trigonal WSSe (space group P3m1) ((0001) in-plane biaxial strain of -0.75%) was studied in r2SCAN+D3(BJ), where its harmonic mean of the directional hole effective masses equals 0.872 m_e, its strain energy per atom equals 1.953 meV per atom and its direction-averaged in-plane stress σ$_{ip}$ (positive for tension) equals -2.113 GPa.
Within PBEsol+DMFT, monoclinic Zr$_2$V$_2$B$_3$ (space group C2/m) is found to have a maximum dynamically screened moment of a d shell in the paramagnetic state of 0.224 Bohr magnetons, a maximum instantaneous local moment of a d shell of 1.770 Bohr magnetons and a quasiparticle mass enhancement factor m*/m$_b$ of 1.169.
Within DFT (PBEsol), tetragonal Ag$_2$CuAu$_2$ (space group I4mm) is found to have an enthalpy of formation of -0.01 eV/atom.
trigonal CaMn$_2$Sb$_2$ (space group P$\bar{3}$m1) (+3% biaxial strain parallel to (0001), zero out-of-plane strain) was studied in r2SCAN meta-GGA (remark: not the ground state), where its density of states N(E) averaged over approximately E$_F$ ± 0.2 eV equals 0.512 states/eV per atom, its spin polarization near E$_F$ equals -10.19 % and its largest local magnetic moment (spin contribution) equals 4.118 Bohr magnetons. When unstrained CaMn2Sb2 (trigonal CaAl2Si2-type, P-3m1) is measured, the ordered moment is 2.8 μB (for Mn, neutron diffraction).
triclinic C$_{12}$H$_{18}$Cd$_2$Cl$_4$N$_6$Te$_2$ (space group P$\bar{1}$) was studied in B1WC, where its calculated E$_g$ equals 2.92 eV.
Within HSE06 hybrid DFT, orthorhombic Sc$_8$BiSbTe$_6$ (space group Fmm2) (uniaxial strain ε = +1% along [010]) is found to have a density of states N(E) averaged over approximately E$_F$ ± 0.4 eV of 0.454 states/eV per atom.
TiNbSi2As2 (space group P4mm) was studied in HSEsol, where its frequency of the lowest Γ-point optical mode (negative values denote imaginary frequencies) equals 121.8 1/cm.
Within DFT (PBEsol), wurtzite-stannite Cu$_2$ZnSnS$_4$ (at 4 GPa) is found to have a calculated E$_g$ of 0.20 eV.
tetragonal MnCoGe (space group I4mm) was studied in PBEsol+SOC, where its net spin moment equals 0.97 μB per atom. In experiments on MnCoGe (Pnma), the net moment is 1.38 μB/atom.
tetragonal CuPS$_3$ (space group P4$_2$/mnm) (at 1 GPa) was studied in DFT (PBEsol), where its calculated E$_g$ equals 1.12 eV. In the lab, CuPS3 (P42/mnm) at ambient pressure shows a band gap of 2.2 eV (298 K, UV-vis diffuse reflectance).
Within HSE06 hybrid DFT, tetragonal Ni$_8$Li$_3$ZnGe$_4$ (space group I4/mmm) is found to have an enthalpy of formation of -0.21 eV/atom.
rhombohedral InGa$_4$As$_3$Bi$_2$ (space group R3m) was studied in DFT (PBEsol), where its volume per atom equals 27.3 Å³/atom.